We ran r²SCAN on rhombohedral Pd3Cu3Sn2 in R-3m, no. 166 (8 GPa) and found that its D(E) averaged from about 0.2 eV below to about 0.2 eV above EF is 0.271 states/eV per atom.

When α-NaAlH4 (-4.5% biaxial strain parallel to (001)) is calculated with GGA-PBE, the mean atomic volume is 10.9 Å³ per atom. Measurements on unstrained NaAlH4 (I41/a) find a volume of 11.92 Å³/atom (diffraction).

We ran HSE on K5CuSe3 in P-62m (on the lattice of K5NaSe3) and found that its calculated band gap is 1.57 eV.

When TiSnS4 in P2/m (on the lattice of HfSnS4) is calculated with r2SCAN+rVV10, the D(E) averaged from about 0.2 eV below to about 0.2 eV above EF is 0.101 states/eV per atom.

We ran r2SCAN+D3(BJ)-ATM on monoclinic Ga2GeSiO7 in Cm, no. 8 and found that its calculated smallest direct gap is 3.628 eV.

When monoclinic Ta2NbW2C5 in C2/m, no. 12 (uniaxial strain ε = -0.75% along [001]) is calculated with GGA-PBEsol, the D(E) averaged from about 0.2 eV below to about 0.2 eV above EF is 0.391 states/eV per atom, the strain energy is 0.881 meV atom⁻¹ and the σ (uniaxial, tension positive) is -3.173 GPa.

We ran LDA on rhombohedral Ti2NbTa2C5 in R3m, no. 160 (uniaxial strain ε = -2% along [1-100]) and found that its D(E) averaged from about 0.2 eV below to about 0.2 eV above EF is 0.292 states/eV per atom, its strain energy is 6.817 meV atom⁻¹ and its σ (uniaxial, tension positive) is -10.77 GPa.

We ran GGA-PBE on tetragonal RbCuAlN2 in P-4m2, no. 115 (-1% biaxial strain parallel to (001)) and found that its mean atomic volume is 17.0 Å³ per atom.

We ran GGA-PBEsol on rhombohedral LiCa3MgB3N6 in R-3m, no. 166 (+2.4% biaxial strain parallel to (0001)) and found that its static dielectric constant ε0 is 19.8.

When cubic PtGeAs in F-43m, no. 216 is calculated with r²SCAN, the D(E) averaged from about 0.2 eV below to about 0.2 eV above EF is 0.438 states/eV per atom and the mean magnitude of the group velocity on the Fermi surface is 8.035 10⁵ m/s.

When monoclinic ZrS3 in P21/m, no. 11 is calculated with PBE+D3(BJ), the mean atomic volume is 20.2 Å³ per atom.

When tetragonal Sr2ZnH6 in I4/mmm, no. 139 is calculated with GGA-PBEsol, the density is 4.058 g/cm^3, the average nearest-neighbor distance is 2.048 angstrom, the lattice constant a is 3.861 angstrom, the length of lattice vector c is 13.54 angstrom and the mean distance between the strontium site and the 8 closest atoms is 2.568 angstrom.